| formula | symmetry | method | result | experiment |
|---|---|---|---|---|
| PdPt$_2$B | Imma, No. 74 | r²SCAN | states at Fermi level with spin-orbit coupling 0.55 per eV per atom | - |
| AgCu$_2$GeSe$_4$ | I$\bar{4}$2m, No. 121 | r²SCAN | reflectance (450 nm) 22 %; reflectance (550 nm) 22 %; reflectance (633 nm) 25 %; reflectance (650 nm) 25 % | - |
| Ta$_3$AlN | Cmcm, No. 63 | r²SCAN | states at the Fermi level per eV per atom of its element (Ta 5d) 0.60; states at the Fermi level per eV per atom of its element (Al 3p) 0.090; states at the Fermi level per eV per atom of its element (N 2p) 0.12 | - |
| MnO$_2$ | P4$_2$/m, No. 84 | r2SCAN+U | largest spin moment within a sphere 2.70 μB; mean spin splitting in the top 1 eV of filled states 0.035 eV; mean spin splitting in the bottom 1 eV of empty states 0.024 eV; best other order less best altermagnet 3.5 meV per magnetic atom | MnO2 (P42/mnm): ordered moment 2.34 μB (for Mn) |
| NiCu3 | C2/m | r²SCAN | reflectance (450 nm) 59 %; reflectance (550 nm) 63 %; reflectance (633 nm) 66 %; reflectance (650 nm) 66 % | - |
| RaPbSi$_2$O$_6$ | Cmcm, No. 63 | r²SCAN | nearest neighbours (Si–O) 1.61 Å; nearest neighbours (Pb–O) 2.34 Å; nearest neighbours (Ra–O) 2.89 Å | - |
| Ti$_3$Ru$_4$Ga | Pmmm, No. 47 | r²SCAN | bulk modulus 231 GPa | - |
| GaPSe$_4$ | P$\bar{4}$2c, No. 112 | r2SCAN+rVV10 | distance to the next valence band 0.50 eV | - |